According to DFT (PBE), rhombohedral B₃NO₃ (space group R3m) has a calculated E_g (direct) of 3.75 eV.
At the r2SCANh level, tetragonal Ac₄BiBrO₄ (space group P4/mmm) shows a density of 8.40 g/cm3 and a signed distance to the hull of all other phases (positive above) of 72 meV per atom.
According to LDA against the same mixture, orthorhombic CaCs₂F₅Rb (space group Pmm2) (compare: mixture) has an E(compound) − E(competing-phase mixture) in DFT-LDA of 25 meV per atom.
At the r2SCAN meta-GGA level, orthorhombic FeK₂O₄Rb (space group Fmm2) shows a maximum local magnetic moment of 2.05 μB, a J_s of 0.00 T and an energy of the lowest non-ferromagnetic order relative to the ferromagnetic state of -4 meV per magnetic atom.
At the r2SCAN meta-GGA level, cubic F₆IrNaRb₂ (space group Fm3̄m) shows a compression modulus of 49 GPa.
According to r2SCAN meta-GGA, hexagonal AsPtU (space group P6₃mc) has a maximum local magnetic moment of 2.58 μB, a J_s of 0.55 T, a Fermi-level spin polarization magnitude of 79 % and an energy of the lowest non-ferromagnetic order relative to the ferromagnetic state of 5 meV per magnetic atom.
Measurements on HgGa2Se4 (I-4) find a band gap of 1.95 eV. According to HSEsol, tetragonal mercury selenogallate (HgGa₂Se₄) (space group I4̄2m) has a calculated band-gap energy of 1.60 eV.
At the HSE06 hybrid DFT level, orthorhombic potassium tetrafluoroferrate(III) (KFeF₄) (space group Cmc2₁) shows a calculated E_g (direct) of 5.16 eV.
According to r2SCAN+rVV10, CsBrF (space group I4/mmm) has a density of 4.31 g/cm3, a signed distance to the hull of all other phases (positive above) of -20 meV per atom and a cohesive energy of 3.05 eV atom⁻¹.
At the DFT (PBE) level, Na2BaTiSe4 (space group Fddd) (no spin) shows a cell volume per atom of 29.5 Å³/atom.
At the r2SCAN+U level, orthorhombic lithium cobalt arsenate (LiCoAsO₄) (space group Imma) shows a calculated band-gap energy of 2.83 eV.
According to r2SCAN meta-GGA, triclinic Li₆P₄S₁₆Zn₃ (space group P1) has a calculated band-gap energy of 2.99 eV.